DFT results

We ran r2SCAN meta-GGA on AgB3O5 (No. 190) and found that its mean surface energy of the equilibrium shape is 0.19 J/m², its share of the equilibrium shape on its main form of face is 89 % and its flatness of the equilibrium shape is 1.
We ran r2SCAN+rVV10 on a (010)-oriented Sc3ZrN4 surface (No. 65) and found that its surface energy is 1.7 J/m².
When Co15Au5N4 (No. 164) is calculated with r2SCAN meta-GGA, the computed band gap is 0.0 eV.
We ran r2SCAN+rVV10 on CsCuAl3Si (No. 129) and found that its volume is 22 Å³ per atom.
We ran HSEsol on ordered Mg0.75Hg0.25Te (No. 215) and found that its computed least direct gap is 1.97 eV, its computed band gap with spin-orbit coupling is 1.68 eV, its density is 4.89 g/cm³ and its energy above competing phases is 8 meV/atom.
When TiO2 (No. 61) is calculated with HSE06 hybrid DFT, the computed band gap is 3.7 eV. As measured, TiO2 (I41/amd) has a band gap of 3.4 eV.
We ran r2SCAN meta-GGA on NaBaB6Se (C2221) and found that its formation energy is -0.6 eV per atom.
When Zn7Be15Ga2Te24 (P1) is calculated with r2SCANh, the computed band gap with spin-orbit coupling is 1.55 eV, the density is 5.28 g/cm³ and the energy above competing phases is 60 meV/atom.
We ran r2SCAN meta-GGA on LiCu2PS4 (No. 31) and found that its formation energy is -0.6 eV per atom.
We ran r2SCAN+U on monoclinic Y2MoO6 and found that its density is 5.36 g/cm³ and its energy above competing phases is -47 meV/atom.
We ran an independent-particle absorption spectrum (r2SCAN+U, shifted to HSE06's gap) on Cs3VMo2(SO4)6 (No. 147) (gap: HSE06, wavelength: 589, thickness: 500) and found that its computed height of the onset of absorption above the band gap is 0.62 eV, its refractive index at 589 nm is 1.70 and its birefringence at 589 nm is 0.005.
We ran r2SCAN meta-GGA on CsY2Zr2N5 (No. 166) and found that its formation energy is -1.6 eV per atom.